Computed values

compound & symmetry & system & measured & functional & remark & result \\
\hline
Mo$_{6}$GaBi & Pm-3 & - & - & DFT-r2SCAN & - & density of states within about 0.2 eV of the Fermi level 0.516 states/eV per atom \\
GePbC & P3m1 & - & - & DFT-PBE & - & density of states within about 0.2 eV of the Fermi level 0.318 states/eV per atom \\
ScZnTlC2 & P-4m2 & - & - & LAK & doubtful & density of states within about 0.2 eV of the Fermi level 0.170 states/eV per atom \\
TiPtTe4 & P2/m & - & - & DFT (LDA) & - & density of states within about 0.2 eV of the Fermi level 0.621 states/eV per atom; largest spin moment on one atom 0.000 μB \\
Ni$_{2}$GaAs & Pmc2$_{1}$ & [010], [001] shear strain component = +1.5% & - & DFT-PBE & - & density of states within about 0.2 eV of the Fermi level 0.375 states/eV per atom; energy relative to the unstrained cell 0.875 meV/atom; shear stress 1.367 GPa \\
Mg2AgCd & Fm-3m & at 4 GPa & - & DFT-PBEsol & - & density of states within about 0.2 eV of the Fermi level 0.257 states/eV per atom; mean Fermi velocity 13.10 10⁵ m/s \\
NbSeTe & - & nanosheet & - & DFT (LDA) & - & density of states within about 0.2 eV of the Fermi level 1.040 states/eV per atom \\
PtSeTe & P3m1 & pressure: 1.5 GPa & - & vdW-DF2 & doubtful: it relaxed to a cell whose proportions differ from the given one's by over 8% & density of states within about 0.2 eV of the Fermi level 0.331 states/eV per atom; mean Fermi velocity 4.309 10⁵ m/s \\
double perovskite Ba2FeMoO6 & Fm-3m & - & ordered moment 4.1 μB (for Fe, give or take 0.1, at 10 K, by neutron diffraction, on a powder) & LAK & - & density of states within about 0.2 eV of the Fermi level 0.196 states/eV per atom; spin polarisation near the Fermi level -100 %; largest spin moment on one atom 3.950 μB \\
HfPtSi$_{2}$ & Pmc2$_{1}$ & (010) in-plane biaxial strain of -1.2% & - & DFT (LDA) & doubtful: it relaxed to a cell whose proportions differ from the given one's by over 8% & density of states within about 0.2 eV of the Fermi level 0.459 states/eV per atom; energy relative to the unstrained cell 2.725 meV/atom; mean in-plane stress, positive in tension -2.485 GPa \\
HfTiNb$_{2}$N$_{4}$ & P2/m & uniaxial strain ∥ [001]: -0.5% & - & LAK & - & density of states within about 0.2 eV of the Fermi level 0.391 states/eV per atom; energy relative to the unstrained cell 0.532 meV/atom; uniaxial stress, positive in tension -1.783 GPa \\
Ni$_{3}$Fe & R-3m & ε$_{biax}$ = +2% in the (0001) plane, all other strains zero & unstrained Ni3Fe (Pm-3m): ordered moment 3 μB (for Fe, ordered alloy, approximate value, neutron scattering) & DFT-PBEsol & - & density of states within about 0.2 eV of the Fermi level 1.247 states/eV per atom; mean Fermi velocity 2.608 10⁵ m/s; spin polarisation near the Fermi level -70.67 %; largest spin moment on one atom 2.524 μB; energy relative to the unstrained cell 12.82 meV/atom; mean in-plane stress, positive in tension 9.530 GPa \\
SiPd & P6$_{3}$/mmc & - & - & revPBE & - & density of states within about 0.2 eV of the Fermi level 0.463 states/eV per atom \\
Ni$_{2}$Cu$_{5}$ & R-3m & ε$_{biax}$ = +2.4% in the (0001) plane, all other strains zero & - & DFT-r2SCAN & - & density of states within about 0.2 eV of the Fermi level 0.535 states/eV per atom \\
CsCl-type ScAl & - & - & - & DFT (LDA) & - & density of states within about 0.2 eV of the Fermi level 0.386 states/eV per atom; shear modulus (Hill average) 46.06 GPa; Young's modulus (Hill average) 117.5 GPa; elastic constant C11 104.3 GPa; elastic constant C12 78.27 GPa; elastic constant C44 99.49 GPa \\
RuPb$_{2}$TaO$_{6}$ & Fm-3m & - & - & DFT-PBEsol & - & density of states within about 0.2 eV of the Fermi level 0.337 states/eV per atom; spin polarisation near the Fermi level -73.67 %; largest spin moment on one atom 0.583 μB \\